Computed values

Cd3HgTe4 [Cm] by GGA-PBEsol -> volume per atom 34.5 Å³ per atom
monoclinic ordered Ga₀.₈Al₀.₂As₀.₈Sb₀.₂ [Cm, No. 8] by SevenNet-l3i5 (machine-learned potential) -> volume per atom 25.0 Å³ per atom
NaYbS2 [R-3m] by GGA-PBE -> volume per atom 22.1 Å³ per atom [measured: volume 21.68 Å³/atom (293 K, diffraction)]
orthorhombic CSi₁₁ [Pmm2, No. 25] by PET-MAD-S 1.6 (machine-learned potential) -> volume per atom 18.2 Å³ per atom
HfWO4 [Pmn21] by r²SCAN -> volume per atom 11.9 Å³ per atom
ilmenite-type CaO₃Sn by rigid-ion Morse (force field) -> volume per atom 13.4 Å³ per atom [measured: volume 13.29 Å³/atom (diffraction)]
Au [Fm-3m] by TPSS -> volume per atom 17.5 Å³ per atom [measured: volume 16.88 Å³/atom (293 K, diffraction)]
rhombohedral ordered Ga₀.₅Al₀.₅Sb₀.₅As₀.₅ [R3m, No. 160] by PET-OMat-S (machine-learned potential) -> volume per atom 26.7 Å³ per atom
trigonal ordered AlAs₀.₅Sb₀.₅ [P3m1, No. 156] by GGA-PBEsol -> volume per atom 26.0 Å³ per atom
cubic Ba₂O₆SnTa [Fm3̄m, No. 225] by SevenNet-0 (machine-learned potential) -> volume per atom 15.4 Å³ per atom
dhcp Al [P63/mmc] by MACE-MPA-0 (machine-learned potential) -> volume per atom 16.5 Å³ per atom [measured: Al (Fm-3m): volume 16.41 Å³/atom (diffraction)]
monoclinic ordered Ge₀.₅Sn₀.₅O₂ [C2, No. 5] by SevenNet-l3i5 (machine-learned potential) -> volume per atom 21.0 Å³ per atom
monoclinic MoSeTe₃Zr [Pm, No. 6] by rev-vdW-DF2 -> volume per atom 26.5 Å³ per atom
TaMoO4 [P21/c] by PET-OMat-S (machine-learned potential) -> volume per atom 11.4 Å³ per atom
cubic CeLaMg₂ [Fm3̄m, No. 225] by GGA-PBEsol -> volume per atom 28.5 Å³ per atom
cubic Al₃Cu [Pm3̄m, No. 221] by GGA-PBE -> volume per atom 15.1 Å³ per atom